DFT results

Crystal	Space group	System	Functional	Remark	Atomic volume [A^3/atom]	lab value
ScLaNi4	F-43m, #216	-	DFT-r2SCAN	-	14.9	-
ZrTiSi4	C2/m, #12	-	SG4	-	15.0	-
NaAgO2	C2/c, #15	-	DFT-PBEsol	-	15.1	-
W2Mo2S7Se	P3m1, #156	+1.5% biaxial strain parallel to (0001)	GFN1-xTB (tight binding)	doubtful: it relaxed to a cell whose proportions differ from the given one's by over 8%	18.0	-
ZrTiSi	I4/mmm, #139	+1.2% biaxial strain parallel to (001)	DFT-PBEsol	-	17.4	-
MgHfIrAl	F-43m, #216	-	DFT-PBEsol	-	16.1	-
CaLaCeZn	I4/mmm	-	DFT-r2SCAN	doubtful	33.0	-
NaMgLaAg	F-43m	-	DFT-PBEsol	-	25.8	-
TaPt	Cmcm, #63	+3% biaxial strain parallel to (010)	DFT-HSE06	-	17.2	-
Ba2PtGa	R3m, #160	-	DFT-HSE06	-	39.1	-
InAl3SbAs3	P3m1, #156	-	N12	-	25.2	-
AgPt3Cu2Al2	Fmmm, #69	-	EAM (force field)	doubtful: it relaxed to a cell whose proportions differ from the given one's by over 8%	14.2	-
Ti2GeC	R-3m, #166	-	DFT-r2SCAN	-	13.4	-
Hf3TiRh4As4	P-43m, #215	-	rSCAN	-	17.9	-
InGaSSe	P3m1, #156	-	vdW-DF3-opt1	-	25.0	-
Ga3PAsSb	C222, #21	-	DFT-PBEsol	-	23.6	-
Zr2SnS5Se	P3m1, #156	P = 2 GPa	PET-OMAD-S+D3(BJ) (machine-learned potential)	-	20.2	-
LaO2	Amm2, #38	-	AM05	-	15.2	-
MnPtCu2	I4/mmm, #139	-	PET-OMat-S (machine-learned potential)	-	13.4	-
In3AlN3As	Cm, #8	-	DFT-HSE06	-	16.5	-
Ti2NiPd2	Cm	-	DFT-r2SCAN	doubtful: it relaxed to a cell whose proportions differ from the given one's by over 8%	14.4	-
tetragonal YSi2	-	-1.5% [100] uniaxial strain	DFT-PBEsol	-	18.7	unstrained YSi2 (P6/mmm): volume 17.53 Å³/atom (diffraction)
CdZn3SSe3	P3m1	-	DFT-HSE06	-	23.7	-
wurtzite CdS	P63mc, #186	-	DFT-r2SCAN	-	25.5	volume 25.12 Å³/atom (diffraction)
Ir3Se8	R-3, #148	-	PET-OMAD-S (machine-learned potential)	-	19.1	-
MgCd3S4	P-43m	-	DFT (LDA)	-	23.3	-
LaPdZnGa2	I-4m2	-	DFT-HSE06	-	19.8	-
zinc-blende MgTe	-	+2.4% [001] uniaxial strain	PET-OMat-S (machine-learned potential)	-	34.7	unstrained MgTe (P63mc): volume 33.00 Å³/atom (diffraction)
L12 TiIr3	-	P = 2 GPa	TM	-	14.1	TiIr3 (Pm-3m) at ambient pressure: volume 14.36 Å³/atom (diffraction)
Cs2NaAlBrF5	I4mm, #107	-	r²SCAN+D3(BJ)	-	19.9	-
NbW2Mo9	Immm	+1.5% biaxial strain in the (010) plane	PET-OMat-S (machine-learned potential)	-	16.3	-
HfTiCu	P4/nmm, #129	-	vdW-DF3-opt2	-	16.5	-